Simulation summary

Formula  Symmetry  Case  experimental value  Method  Remark  Volume [Å3/atom]
BaSi2  P4332  ε_[001] = +1%, uniaxial  unstrained BaSi2 (P-3m1): volume 25.20 Å³/atom (diffraction)  r2SCAN meta-GGA  -  26
O3-type CoNaO2  -  -  -  SevenNet-0 (machine-learned potential)  -  10
ordered MgSe0.5Te0.5  P3m1  -  -  rMS-RPBEl  -  31
Al7As5Sb2  R3m  -  -  GGA-PBEsol  -  25
Mg4S5O3  R3  -  -  r2SCAN meta-GGA  -  15
ordered Ta0.25Nb0.75P  Cm  -  -  HSE06 hybrid DFT  -  16
AsC2SbZr4  P-6m2  -  -  HSE03  -  17
V3W  P4/mmm  -  -  SevenNet-l3i5 (machine-learned potential)  -  14
Cu3Ni  P4/mmm  -  -  EAM (force field)  -  12
Al3Pt2Sc  P6/mmm  -  -  HSE06 hybrid DFT  -  17
trigonal Se  P3121  -  volume 27.26 Å³/atom (diffraction)  DFT-LDA  doubtful: it relaxed to a cell whose proportions differ from the given one's by over 8%  23
η-AuSn4  Ccce  -  AuSn4 (Aea2): volume 24.84 Å³/atom (diffraction)  r2SCAN meta-GGA  -  26
φ-AgIn2  -  -  volume 22.17 Å³/atom (diffraction)  TM  -  22
GeMg4Mn4Si3  I4mm  -  -  GGA-PBEsol  not the ground state  15
Ca3GeO8SiSr  C2  -  -  HSE06 hybrid DFT  -  14
NaKSe  P4/nmm  -  NaKSe (Pnma): volume 28.00 Å³/atom (diffraction)  vdW-DF-cx  -  30